Task: estimate the LDA result for Na1 Nb1 O3 in R3c.
Answer: cell volume per atom 11.5 Å^3/atom
Experimentally, it has a volume of 11.93 Å³/atom (84 K, diffraction).